When Ba8Ga4HfTiTe2O24 (R-3m) is calculated with DFT-r2SCAN, the electronic permittivity by r2SCAN is 4.26.
When CsHfZrTi4GaSi9Te2 (Pmm2, No. 25) is calculated with r2SCAN+rVV10, the magnetic moment is 0.00 μB per atom.
We ran DFT-r2SCAN on CsPt2Ge2 (Fmmm, No. 69) and found that its shear modulus is 18 GPa and its Young's modulus is 46 GPa.
We ran r2SCAN+U on LaY8Mn7O24 (P-1, No. 2) and found that its largest atomic moment is 3.42 μB, its magnetisation is 0.68 T and its lead of parallel spins over the best other order is 6 meV per magnetic atom.
When MgTa2O6 (P42/mnm) is calculated with DFT-HSE06, the theoretical least direct gap is 4.50 eV, the density is 7.82 g/cm³ and the energy above competing phases is -37 meV/atom. Experiment gives it an optical gap of 4.28 eV (at an unstated temperature, from the absorption edge in transmission, on a single crystal).
We ran r2SCAN+U on molybdenum(VI) oxide (MoO3) (P4bm, No. 100) and found that its density is 4.10 g/cm³ and its energy above competing phases is 34 meV/atom. Measurements on MoO3 (rhombic, Pnma) find a density of 4.7 g/cm³.
When the (0001) face of NiPdAl3 (P3m1, No. 156) is calculated with the study of adsorption in HSE06 (starting from r2SCAN's structures), the adsorption energy of CO by HSE06 is -1.12 eV.
When Zn3GaS4Cl (P-4, No. 81) is calculated with r2SCAN+rVV10, the formation energy is -1.00 eV per atom.
When the (0001) face of Cu2SnSb2 (P63/mmc, No. 194) (slab: large) is calculated with DFT-r2SCAN, the adsorption energy of S by r2SCAN is 0.32 eV.
We ran DFT (LDA) on TaNb3Ir5Ga (P2/m) and found that its density is 16.49 g/cm³, its energy above competing phases is 90 meV/atom and its states at Fermi level is 0.66 per eV per atom.
We ran DFT-r2SCAN on ScHf2N3 (P-3m1, No. 164) and found that its shear modulus is 183 GPa and its Young's modulus is 443 GPa.
We ran r2SCANh on Mg15BeSn15SiP32 (P-4, No. 81) and found that its magnetic moment is 0.00 μB per atom.